Volume: calculated and measured

C9H6O3W (P21/m)
- calculated, r2SCAN+rVV10: 11.02 Å³/atom
- lab: 11.76 Å³/atom (208 K, diffraction)

C9H9BrO3 (P21)
- calculated, r2SCAN+rVV10: 10.16 Å³/atom
- lab: 11.11 Å³/atom (298 K, diffraction)

K2Th(AsO4)2 (P21/c)
- calculated, DFT (r2SCAN): 15.21 Å³/atom
- lab: 15.03 Å³/atom (293 K, diffraction)

C6O2F4 (P21/c)
- calculated, r2SCAN+D4: 11.85 Å³/atom
- calculated, r2SCAN+rVV10: 11.47 Å³/atom
- lab: 12.27 Å³/atom (100 K, diffraction)

montebrasite (LiAl(PO4)(OH))
- calculated, DFT (LDA): 8.63 Å³/atom
- calculated, DFT-PBE: 9.26 Å³/atom
- calculated, DFT (r2SCAN): 8.93 Å³/atom
- calculated, hybrid DFT (HSE06): 8.97 Å³/atom
- calculated, PBE0: 8.96 Å³/atom
- lab: 8.90 Å³/atom (diffraction)

K3Ta2S11 (C2/c)
- calculated, r2SCAN+rVV10: 25.82 Å³/atom
- lab: 25.98 Å³/atom (diffraction)

cubic antiperovskite Ca3SnO
- calculated, PBE0: 22.55 Å³/atom
- calculated, DFT-PBE: 22.73 Å³/atom
- calculated, DFT (LDA): 20.84 Å³/atom
- calculated, PET-OMAD-S (machine-learned potential): 21.74 Å³/atom
- calculated, rev-vdW-DF2: 22.39 Å³/atom
- lab: 22.59 Å³/atom (diffraction)

K3HoSi2O7 (P63/mcm)
- calculated, DFT (r2SCAN): 15.35 Å³/atom
- calculated, PBE0: 15.41 Å³/atom
- lab: 15.40 Å³/atom (diffraction)

RbZn4As3 (P4/mmm)
- calculated, DFT-PBE: 23.26 Å³/atom
- calculated, DFT-PBEsol: 21.81 Å³/atom
- calculated, DFT (r2SCAN): 22.42 Å³/atom
- calculated, DFT (LDA): 20.74 Å³/atom
- calculated, hybrid DFT (HSE06): 22.88 Å³/atom
- lab: 22.52 Å³/atom (200 K, diffraction)

CH4N8O4 (Pc)
- calculated, r2SCAN+rVV10: 9.69 Å³/atom
- lab: 10.11 Å³/atom (200 K, diffraction)

spinel MnCr2S4 (Fd-3m)
- calculated, DFT-PBEsol: 17.11 Å³/atom
- calculated, B3LYP: 19.33 Å³/atom
- calculated, SCAN: 18.24 Å³/atom
- calculated, DFT (r2SCAN): 18.42 Å³/atom
- calculated, PBE0: 18.66 Å³/atom
- lab: 18.45 Å³/atom (diffraction)

Nd3S4 (I-43d)
- calculated, DFT (r2SCAN): 22.65 Å³/atom
- calculated, r2SCAN+rVV10: 22.4 Å³/atom
- lab: 22.13 Å³/atom (diffraction)

Er4Ni2InGe4 (C2/m)
- calculated, DFT (r2SCAN): 19.18 Å³/atom
- lab: 19.34 Å³/atom (293 K, diffraction)

PbAl2O4 (P1)
- calculated, a learned potential, on a structure that the potential relaxed and DFT didn't, by a learned potential, on a structure that it relaxed and DFT didn't: 14.72 Å³/atom
- lab: 14.14 Å³/atom (diffraction)

CaFe3O(PO4)3 (P21/m)
- calculated, r2SCAN+U: 12.01 Å³/atom
- lab: 11.91 Å³/atom (293 K, diffraction)

C14H18F4I2N2S2 (P-1)
- calculated, r2SCAN+rVV10: 10.64 Å³/atom
- lab: 11.21 Å³/atom (180 K, diffraction)